First-principles data

Crystal & Space group & Case & Method & Remark & Result & measured \\
\hline
CN$_{2}$Nb$_{3}$Ru & I4mm & - & DFT-PBE & - & energy of formation -0.47 eV per atom & - \\
Ag$_{2}$MgSnY$_{2}$ & P3m1 & - & DFT (LDA) & - & density of states within about 0.2 eV of the Fermi level 0.865 states/eV per atom & - \\
AlAs$_{6}$B$_{3}$In$_{2}$ & P$\bar{6}$ & - & rev-vdW-DF2 & - & density 4.443 g/cm³; mean distance to the nearest neighbour 2.109 Å; lattice constant a 6.651 Å; lattice constant c 7.204 Å; mean distance from the As site to its first shell of neighbours 2.010 Å & - \\
BaCaTi2O6 & P4/mmm & - & DFT-PBE & - & energy of formation -3.08 eV per atom & - \\
AgIn$_{2}$LiSe$_{4}$ & I$\bar{4}$ & - & PET-OMAD-S (machine-learned potential) & - & elastic constant C44 20.02 GPa & - \\
NiO8F2 & - & sheet & DFT-PBEsol & - & work function 7.09 eV & - \\
Cd$_{2}$GeS$_{4}$Sn & - & two-dimensional structure & DFT-PBE & - & density of states within about 0.2 eV of the Fermi level 0.169 states/eV per atom & - \\
FeNi & Pm-3m & - & DFT-PBE & - & net moment 1.74 μB per atom & Fe0.5Ni0.5 (alloy, Fm-3m): saturation moment per atom = 1.65 μB (magnetisation) \\
C$_{2}$N$_{2}$S$_{2}$Sr & C2/c & -2% (001) biaxial strain & DFT-PBEsol & - & theoretical band gap 3.65 eV & - \\
RuS$_{4}$Ta & P2$_{1}$/c & at 5 GPa & PET-OMat-S (machine-learned potential) & - & volume 16.4 Å³ per atom & - \\
3R-S$_{2}$W & R3m & - & PBE+D3(BJ) & - & volume 17.4 Å³ per atom & volume = 17.74 Å³/atom (diffraction) \\
SSb$_{2}$Te$_{2}$ & - & two-dimensional structure & DFT-r2SCAN & doubtful & electron affinity 4.87 eV & - \\
NaLi2CuTiSe4 & P-42m & -2% biaxial strain in the (001) plane & DFT-PBE & doubtful & mean electron mass 1.24 electron masses & - \\
NiSi$_{2}$Ti & P4/mmm & - & DFT-PBEsol & - & lowest optical phonon at the zone centre (negative if imaginary) 62.89 cm⁻¹ & - \\
Mn2AuZn & P4/mmm & +0.75% uniaxial strain along [110] & DFT-PBE & not the ground state & mean transverse strain -0.232 % & - \\
FeRuV$_{2}$ & P4/mmm & +0.8% (100) biaxial strain & RPBE & - & net moment 0.31 μB per atom & - \\
CsCl-type RuSi & Pm$\bar{3}$m & at 12 GPa & DFT-PBE & - & density of states within about 0.2 eV of the Fermi level 0.111 states/eV per atom & - \\
CoTi & Pm$\bar{3}$m & in the CoFe lattice & MACE-MPA-0 (machine-learned potential) & - & bulk modulus 241 GPa & unstrained CoTi (Pm-3m): bulk modulus = 154 GPa \\
HfPtS$_{2}$Se$_{2}$ & - & two-dimensional structure, +0.8% in-plane biaxial strain & PBE0@PBE & doubtful & ionization potential 6.68 eV & - \\
MnP-type FeAs & Pnma & +3% biaxial strain in the (001) plane & PET-OMat-S (machine-learned potential) & - & energy relative to the unstrained cell 16.96 meV/atom; mean in-plane stress, positive in tension 6.182 GPa & - \\
CrMn2S3 & C2/m & - & DFT-PBEsol & - & volume 13.4 Å³ per atom & - \\
Bi$_{3}$Sr$_{4}$ & I$\bar{4}$3d & - & SCAN & - & theoretical band gap 0.00 eV & - \\
Ba2TiSnO6 & P4/mmm & -1.5% biaxial strain in the (001) plane & DFT-PBEsol & - & lattice constant a 5.630 Å; lattice constant c 4.104 Å; density 6.856 g/cm³; mean distance to the nearest neighbour 2.146 Å; shortest distance from Ti to its first shell of neighbours 1.936 Å; longest distance from Ti to its first shell of neighbours 2.052 Å & - \\
CdMg$_{2}$Te$_{5}$Zn$_{2}$ & Imm2 & - & DFT-r2SCAN & - & longest distance from Te to its first shell of neighbours 2.822 Å & - \\